At the r²SCANh level, Ag4TeO5 in I4/m, no. 87 shows a calculated band gap of 0.81 eV.

At the r2SCAN level, ScRuN in Ibam, no. 72 shows a calculated band gap of 0.00 eV.

According to r2SCAN, ScTiMn2Ge2 in P-62m has a calculated band gap of 0.00 eV.

According to HSE06, Fe2GeO5 in Pmc21 has a calculated band gap of 3.62 eV.

At the r²SCAN+rVV10 level, SrCoMoN3 in P2_1/c, no. 14 shows a calculated band gap of 0.24 eV.

Measurements on CoSe2 (Pa-3) find a band gap of 0 eV (a metal, no gap). According to r2SCAN, CoSe2 in Pbca, no. 61 has a calculated band gap of 0.00 eV.

At the HSE06 level, NaSrVO4 in Cmcm, no. 63 shows a calculated band gap of 5.29 eV.

At the DD-r²SCANH with spin-orbit coupling level, Au3VO4 in P-3m1, no. 164 shows a calculated band gap of 1.60 eV.

Experiment gives AlPO4 (phase not stated) an optical gap of 8.1 eV. According to DD-RSH-CAM, AlPO4 in P2, no. 3 has a calculated band gap of 7.72 eV.

At the HSE06 level, BaMnFe3O7 in C2 shows a calculated band gap of 2.85 eV.

At the GW (G0W0@r²SCAN) level, K3NaAg4(NO3)4F4 in Pm, no. 6 shows a calculated band gap of 5.22 eV.

According to r2SCAN, NaF3 in R-3m has a calculated band gap of 2.75 eV.

At the r²SCAN+rVV10 level, SmAlSF4 in P63/mmc (remark: 4f levels left out) shows a calculated band gap of 4.03 eV.

As measured, CsCuHfS3 (Cmcm) has a band gap of 1.7 eV (powder, diffuse reflectance). According to HSE06, CsCuHfS3 in Pnma has a calculated band gap of 1.51 eV.

According to r²SCAN+rVV10, AuGaZrO4 in C2/c, no. 15 has a calculated band gap of 1.38 eV.

According to r2SCAN, V11Mn8Al5 in C2/m, no. 12 has a calculated band gap of 0.00 eV.

According to HSE06, Zn2AsN3 in Cmc2_1, no. 36 has a calculated band gap of 2.98 eV.

According to PBEsol, MnFeRu2 in Ama2, no. 40 has a calculated band gap of 0.00 eV.

At the r2SCAN level, FeCoGe2 in P-31m, no. 162 shows a calculated band gap of 0.00 eV.

According to r²SCAN+rVV10, GeTeS in P-4, no. 81 has a calculated band gap of 1.10 eV.

According to r²SCAN+rVV10, ZnInGaS4 in I-4 has a calculated band gap of 2.38 eV.

According to r2SCAN, Ca3AlAs3 in Pnma, no. 62 has a calculated band gap of 1.09 eV.

At the r²SCAN+rVV10 level, In2Ge2Te5 in P2_1/m, no. 11 shows a calculated band gap of 0.25 eV.

At the an optimally tuned hybrid with spin-orbit coupling level, K6Ag6BrF23 in Cm, no. 8 shows a calculated band gap of 4.54 eV.